Compound & Symmetry & System & observed & Theory & Remark & Result \\
\hline
IrGa2Al6 & P-62m & - & - & r2SCAN+rVV10 & - & E_form -0.3 eV per atom \\
Cu2CdSnS4 & Ama2 & - & - & r2SCAN & - & density of states within about 0.4 eV of the Fermi energy 0.297 states/eV per atom; energy relative to the I-42m ordering 91.79 meV/atom \\
CuPt-ordered In2AsSb & R3m & at 2 GPa & - & HSE06 & - & density of states within about 0.2 eV of the Fermi energy 0.012 states/eV per atom \\
MnFe3PdNi & Pm & - & - & PBEsol & - & unit cell dimension a 4.154 Å; lattice parameter b 2.738 Å; length of lattice vector c 6.216 Å; volumetric mass density 9.266 g/cm^3; mean nearest-neighbor separation 2.409 Å; β (conventional cell) 100.8 deg \\
AgC2N3 & Pnma & at 8 GPa & - & HSE06 & - & theoretical direct band gap 4.764 eV \\
LuScMn4C4 & F222 & under biaxial strain of +1.2% in the (001) plane & - & r2SCAN & - & unit cell dimension a 6.277 Å; lattice parameter b 8.189 Å; length of lattice vector c 8.501 Å; volumetric mass density 7.414 g/cm^3; mean nearest-neighbor separation 1.997 Å; smallest first-neighbour distance of carbon 1.877 Å \\
C6H5IN2 & P-1 & - & - & PET-MAD-S 1.6+D3(BJ) (machine-learned potential) & - & E_form 0.0 eV per atom \\
In6WO12 & R-3 & under biaxial strain of +1.6% in the (10-10) plane & unstrained In6WO12 (R-3): volume = 12.19 Å³/atom (diffraction) & HSE06 & - & volume per atom 12 Å³/atom \\
KScSSe & R3m & - & - & r2SCAN & - & E_form -2.0 eV per atom \\
Cd2WNbN4 & P-6m2 & at a pressure of 5 GPa & - & PBEsol & - & density of states within about 0.2 eV of the Fermi energy 0.343 states/eV per atom \\
YHfPt2 & P4/mmm & - & - & SOGGA & - & E_form -1.1 eV per atom \\
Sr3In2O6 & I4/mmm & - & - & MACE-MPA-0 (machine-learned potential) & - & lowest zone-centre optic mode frequency (negative when imaginary) -76.66 1/cm \\
FePt2Ni & P4/mmm & +1% [100] uniaxial strain & - & r2SCAN & doubtful & mean Fermi speed 4.260 10⁵ m/s \\
AlP5N5As & P-6m2 & - & - & HSE06+D3(BJ) & - & theoretical E_gap 0.0 eV \\
Sn5S2SeTe2 & R-3m & under biaxial strain of +0.8% in the (0001) plane & - & r2SCAN & - & theoretical E_gap 0.0 eV \\
MnFe8Pd2Ni & Pmm2 & +1.2% uniaxial strain along [001] & - & HSE06 & - & magnetic moment 2.5 μ_B/atom \\